r²SCAN gives melilite-type ZnBa2Ge2O7 a lattice thermal conductivity along a at 300 K by the Boltzmann equation in r2SCAN of 2.46 W/(m K), a lattice thermal conductivity along b at 300 K by the Boltzmann equation in r2SCAN of 2.46 W/(m K), a lattice thermal conductivity along c at 300 K by the Boltzmann equation in r2SCAN of 1.99 W/(m K), a free path beyond which half of the heat is carried at 300 K by the Boltzmann equation in r2SCAN of 42.2 nm, a mean lattice thermal conductivity with one isotope of each element at 300 K by the Boltzmann equation in r2SCAN of 2.33 W/(m K) and a share of the heat-carrying phonons' scattering that is by four-phonon collisions at 300 K by the Boltzmann equation in r2SCAN of 10.4 %.
r²SCAN+rVV10 predicts that chalcopyrite BeSiAs2 has a lattice thermal conductivity along a at 300 K by the Boltzmann equation in r2SCAN of 126.28 W/(m K), a lattice thermal conductivity along b at 300 K by the Boltzmann equation in r2SCAN of 126.28 W/(m K), a lattice thermal conductivity along c at 300 K by the Boltzmann equation in r2SCAN of 128.71 W/(m K), a free path beyond which half of the heat is carried at 300 K by the Boltzmann equation in r2SCAN of 395.6 nm, a mean lattice thermal conductivity with one isotope of each element at 300 K by the Boltzmann equation in r2SCAN of 128.27 W/(m K) and a share of the heat-carrying phonons' scattering that is by four-phonon collisions at 300 K by the Boltzmann equation in r2SCAN of 14.1 %.
r²SCAN gives lanthanum niobate (space group I41/a, #88) a lattice thermal conductivity along a at 300 K by the Boltzmann equation in r2SCAN of 2.89 W/(m K), a lattice thermal conductivity along b at 300 K by the Boltzmann equation in r2SCAN of 2.32 W/(m K), a lattice thermal conductivity along c at 300 K by the Boltzmann equation in r2SCAN of 3.38 W/(m K), a free path beyond which half of the heat is carried at 300 K by the Boltzmann equation in r2SCAN of 6.2 nm, a mean lattice thermal conductivity with one isotope of each element at 300 K by the Boltzmann equation in r2SCAN of 2.88 W/(m K) and a share of the heat-carrying phonons' scattering that is by four-phonon collisions at 300 K by the Boltzmann equation in r2SCAN of 19.5 %.
r²SCAN+rVV10 gives MgZn3Se4 (space group I-42m) a lattice thermal conductivity along a at 300 K by the Boltzmann equation in r2SCAN of 13.09 W/(m K), a lattice thermal conductivity along b at 300 K by the Boltzmann equation in r2SCAN of 13.09 W/(m K), a lattice thermal conductivity along c at 300 K by the Boltzmann equation in r2SCAN of 13.00 W/(m K), a free path beyond which half of the heat is carried at 300 K by the Boltzmann equation in r2SCAN of 178.2 nm, a mean lattice thermal conductivity with one isotope of each element at 300 K by the Boltzmann equation in r2SCAN of 13.59 W/(m K) and a share of the heat-carrying phonons' scattering that is by four-phonon collisions at 300 K by the Boltzmann equation in r2SCAN of 15.5 %.
r²SCAN predicts that sapphire (alumina) has a lattice thermal conductivity along a at 300 K by the Boltzmann equation in r2SCAN of 34.67 W/(m K), a lattice thermal conductivity along b at 300 K by the Boltzmann equation in r2SCAN of 34.67 W/(m K), a lattice thermal conductivity along c at 300 K by the Boltzmann equation in r2SCAN of 38.19 W/(m K), a free path beyond which half of the heat is carried at 300 K by the Boltzmann equation in r2SCAN of 49.4 nm, a mean lattice thermal conductivity with one isotope of each element at 300 K by the Boltzmann equation in r2SCAN of 35.90 W/(m K) and a share of the heat-carrying phonons' scattering that is by four-phonon collisions at 300 K by the Boltzmann equation in r2SCAN of 3.2 %. Experimentally, Al2O3 (R-3c) has a thermal conductivity of 0.3 W/(cm K) (corundum, in the basal plane, 298 K) and a thermal conductivity of 0.42 W/(cm K) (sapphire, single crystal, along c).
r²SCAN+D4 predicts that SiAsS (space group P-1) has a lattice thermal conductivity along a at 300 K by the Boltzmann equation in r2SCAN of 7.17 W/(m K), a lattice thermal conductivity along b at 300 K by the Boltzmann equation in r2SCAN of 19.47 W/(m K), a lattice thermal conductivity along c at 300 K by the Boltzmann equation in r2SCAN of 4.42 W/(m K), a share of the heat-carrying phonons' scattering that is by four-phonon collisions at 300 K by the Boltzmann equation in r2SCAN of 11.0 %, a free path beyond which half of the heat is carried at 300 K by the Boltzmann equation in r2SCAN of 61.4 nm and a mean lattice thermal conductivity with one isotope of each element at 300 K by the Boltzmann equation in r2SCAN of 9.39 W/(m K).
r²SCAN predicts that SnIn2ZnP4 (space group I-42m, #121) has a lattice thermal conductivity along a at 300 K by the Boltzmann equation in r2SCAN of 38.25 W/(m K), a lattice thermal conductivity along b at 300 K by the Boltzmann equation in r2SCAN of 38.25 W/(m K), a lattice thermal conductivity along c at 300 K by the Boltzmann equation in r2SCAN of 38.95 W/(m K), a free path beyond which half of the heat is carried at 300 K by the Boltzmann equation in r2SCAN of 444.1 nm, a mean lattice thermal conductivity with one isotope of each element at 300 K by the Boltzmann equation in r2SCAN of 40.95 W/(m K) and a share of the heat-carrying phonons' scattering that is by four-phonon collisions at 300 K by the Boltzmann equation in r2SCAN of 19.7 %.
r²SCAN gives Mn2SrAs2 (space group I4/mmm, #139) (remark: without scattering by spins) a lattice thermal conductivity along a at 300 K by the Boltzmann equation in r2SCAN of 4.03 W/(m K), a lattice thermal conductivity along b at 300 K by the Boltzmann equation in r2SCAN of 4.03 W/(m K), a lattice thermal conductivity along c at 300 K by the Boltzmann equation in r2SCAN of 1.82 W/(m K), a mean lattice thermal conductivity with one isotope of each element at 300 K by the Boltzmann equation in r2SCAN of 3.30 W/(m K) and a lattice thermal conductivity in its best direction at 300 K by the Boltzmann equation in r2SCAN of 4.03 W/(m K).
r²SCAN gives WSc2Ba3O9 (space group P-3m1, #164) a lattice thermal conductivity along a at 300 K by the Boltzmann equation in r2SCAN of 5.12 W/(m K), a lattice thermal conductivity along b at 300 K by the Boltzmann equation in r2SCAN of 5.12 W/(m K), a lattice thermal conductivity along c at 300 K by the Boltzmann equation in r2SCAN of 5.29 W/(m K), a free path beyond which half of the heat is carried at 300 K by the Boltzmann equation in r2SCAN of 24.1 nm, a mean lattice thermal conductivity with one isotope of each element at 300 K by the Boltzmann equation in r2SCAN of 5.19 W/(m K) and a share of the heat-carrying phonons' scattering that is by four-phonon collisions at 300 K by the Boltzmann equation in r2SCAN of 8.2 %.
r²SCAN predicts that cubic barium stannate (space group Pm-3m, #221) has a lattice thermal conductivity along a at 300 K by the Boltzmann equation in r2SCAN of 8.45 W/(m K), a lattice thermal conductivity along b at 300 K by the Boltzmann equation in r2SCAN of 8.45 W/(m K), a lattice thermal conductivity along c at 300 K by the Boltzmann equation in r2SCAN of 8.45 W/(m K), a free path beyond which half of the heat is carried at 300 K by the Boltzmann equation in r2SCAN of 15.8 nm, a mean lattice thermal conductivity with one isotope of each element at 300 K by the Boltzmann equation in r2SCAN of 8.55 W/(m K) and a share of the heat-carrying phonons' scattering that is by four-phonon collisions at 300 K by the Boltzmann equation in r2SCAN of 12.0 %. When it is measured, the thermal conductivity is 13.2 W/(m K) (single crystal, 300 K, 3-omega).
r²SCAN+rVV10 gives Hg2MgTe3 (space group Cc, #9) a lattice thermal conductivity along a at 300 K by the Boltzmann equation in r2SCAN of 0.43 W/(m K), a lattice thermal conductivity along b at 300 K by the Boltzmann equation in r2SCAN of 0.40 W/(m K), a lattice thermal conductivity along c at 300 K by the Boltzmann equation in r2SCAN of 0.49 W/(m K), a free path beyond which half of the heat is carried at 300 K by the Boltzmann equation in r2SCAN of 26.5 nm, a mean lattice thermal conductivity with one isotope of each element at 300 K by the Boltzmann equation in r2SCAN of 0.44 W/(m K) and a share of the heat-carrying phonons' scattering that is by four-phonon collisions at 300 K by the Boltzmann equation in r2SCAN of 36.0 %.
r²SCAN+rVV10 predicts that 2H beta-gallium selenide has a lattice thermal conductivity along a at 300 K by the Boltzmann equation in r2SCAN of 26.69 W/(m K), a lattice thermal conductivity along b at 300 K by the Boltzmann equation in r2SCAN of 26.69 W/(m K), a lattice thermal conductivity along c at 300 K by the Boltzmann equation in r2SCAN of 1.89 W/(m K), a free path beyond which half of the heat is carried at 300 K by the Boltzmann equation in r2SCAN of 137.8 nm, a mean lattice thermal conductivity with one isotope of each element at 300 K by the Boltzmann equation in r2SCAN of 19.39 W/(m K) and a share of the heat-carrying phonons' scattering that is by four-phonon collisions at 300 K by the Boltzmann equation in r2SCAN of 9.3 %. Experiment gives GaSe (P-6m2) a thermal conductivity of 16.2 W/(m K) (single crystal, in the basal plane, 300 K, read from curves of Guseinov & Rasulov 1966) and a thermal conductivity of 2 W/(m K) (single crystal, along c, 300 K, read from curves of Guseinov & Rasulov 1966).